Computed values

compound & symmetry & system & measured & functional & remark & net moment [μB/atom] \\
\hline
RuCo$_{3}$GeSi$_{3}$ & R3 & under uniaxial strain of -0.8% in the [11-20] direction & - & PBE & - & 0.12 \\
Mn4SeTe3 & P4mm & -1% biaxial strain in the (001) plane & - & rev-vdW-DF2 & - & 0.00 \\
Fe2PtPd & Pmmm & - & - & revPBE & - & 1.64 \\
BFN & P4/mmm & (110)-plane biaxial strain: -3%, cell clamped out of plane & - & r²SCAN+rVV10 & not the ground state & 0.47 \\
spinel manganese thiochromite & Fd-3m & - & net moment = 0.176 μB/atom (roughly, in a non-collinear structure of the Yafet–Kittel type, at 1.8 K, by SQUID magnetometry, on a single crystal) & PBEsol & not the ground state & 1.57 \\
VGeO$_{4}$ & Cmmm & at the lattice parameters of MnGeO$_{4}$ & - & PBEsol & - & 0.16 \\
HfVO$_{4}$ & I-4m2 & at the lattice parameters of TiVO$_{4}$ & - & PBE & - & 0.16 \\
titanium disilicide & Fm-3m & - & - & PBE & - & 0.12 \\
MnNiMo$_{2}$O$_{8}$ & C2/m & - & - & r2SCAN & - & 0.58 \\
NiCu & Pm-3m & - & - & vdW-DF-C09 & - & 0.09 \\
cubic perovskite barium ruthenate & - & - & saturation moment per atom = 0.16 μB (3C cubic perovskite) & PBEsol & doubtful & 0.25 \\
Ru4PtCu4Al3 & Cm & +1% biaxial strain in the (001) plane & - & PBE & - & 0.06 \\
EuSrAsI & R3m & +6.75% shear strain between [1-100] and [0001] & - & r2SCAN & - & 1.75 \\
MnZnCl2Br2 & C2/m & - & - & PBE & - & 0.83 \\
vanadium disulfide & Pa-3 & -2% (001) biaxial strain & - & revPBE & - & 0.51 \\
CoNi & R-3m & - & Co0.5Ni0.5 (alloy, Fm-3m): saturation moment per atom = 1.14 μB & BLYP & - & 1.12 \\